{"compound": "SSeW", "space_group": "C2/m, No. 12", "system": "2D form, 1 layer", "method": "PBE0@PBE", "calculated band gap [eV]": 3.00, "experimental value": "SSeW (P3m1): optical gap 1.84 eV (film, 1 layer, photoluminescence band centre)"}
{"compound": "GeN8Si4Zr", "space_group": "Pm, No. 6", "method": "GGA-PBEsol", "directionally averaged hole effective mass (harmonic mean) [m_0]": 1.166}
{"compound": "SnSiO4", "space_group": "C2221", "method": "r²SCAN", "volume per atom [Å3/atom]": 16.1}
{"compound": "face-centered cubic Al", "system": "(110) face, 9.9 Å film", "method": "GGA-PBEsol", "WF [eV]": 4.01, "experimental value": "work function 4.3 eV (fcc, (110) face, ultraviolet photoemission)"}
{"compound": "Al3As6Ga2In", "space_group": "Cm, No. 8", "system": "(010) face, 18.3 Å film", "method": "WC", "conduction band minimum below the vacuum level [eV]": 4.17}
{"compound": "Al4AsP3", "space_group": "P-43m, No. 215", "method": "PET-OMAD-S+D3(BJ) (machine-learned potential)", "volume per atom [Å3/atom]": 20.5}
{"compound": "hafnon (HfO4Si)", "system": "(110) face, 4.7 Å film", "method": "PBE0@PBE", "calculated band gap [eV]": 6.45, "experimental value": "bulk HfO4Si (amorphous): band gap 6.0 eV"}
{"compound": "CeOPRu", "space_group": "P4/nmm, No. 129", "method": "HSE", "largest on-site spin moment [Bohr magnetons]": 0.849}
{"compound": "Al2CS", "space_group": "R3m, No. 160", "system": "neutral Al monovacancy (V_Al) (3-fold site), 28-atom cell", "method": "DFT-LDA", "total spin moment per cell [Bohr magnetons]": 2.989, "largest on-site spin moment [Bohr magnetons]": 0.729}
{"compound": "AgCu7O4", "space_group": "R-3m, No. 166", "system": "neutral Cu monovacancy (V_Cu) (site 3 of 3), 24-atom cell, from the pure elements", "method": "GGA-PBEsol", "E_f [eV]": 0.54}
{"compound": "Bi2InSbTe6", "system": "neutral Te monovacancy (V_Te) (next to 2 Bi and 1 In) in a sheet, 20-atom cell", "method": "SCAN", "remark": "doubtful", "conduction band minimum below the vacuum level [eV]": 4.68}
{"compound": "HgMgS5Zn3", "space_group": "R3m, No. 160", "system": "(11-20) face, 7.8 Å film", "method": "PBE+D3", "ionisation energy [eV]": 5.94}
{"compound": "Al6AsP5", "space_group": "Cm, No. 8", "method": "GGA-PBEsol", "mean separation ⟨d⟩ between phosphorus and its 4 closest neighbors [Å]": 2.373, "mean separation ⟨d⟩ between arsenic and its 4 closest neighbors [Å]": 2.440}
{"compound": "LiMnO4V", "space_group": "Cmcm, No. 63", "system": "N substitutional on O (N_O) (4-fold site), 12.5% N", "method": "r²SCAN", "remark": "not the ground state", "unit-cell parameter a [Å]": 5.694, "cell parameter along the b axis [Å]": 8.442, "c-axis length [Å]": 6.297, "mean shortest interatomic distance from the doping site [Å]": 1.770, "per-atom volume change ΔV/V_0 [%]": -3.071}
{"compound": "C2SiW", "space_group": "P6_3mc, No. 186", "system": "B substitutional on C (B_C) (4-fold site), 1 in 16", "method": "r²SCAN", "remark": "doubtful: it includes the strain energy of another functional's geometry", "substitution energy [eV]": 0.50}
{"compound": "GeSi9", "space_group": "R3m, No. 160", "system": "neutral Si monovacancy (V_Si) (site 1 of 9), 30-atom cell, Si-rich", "method": "GGA-PBE", "remark": "doubtful: it includes the strain energy of another functional's geometry", "E_f [eV]": 3.20}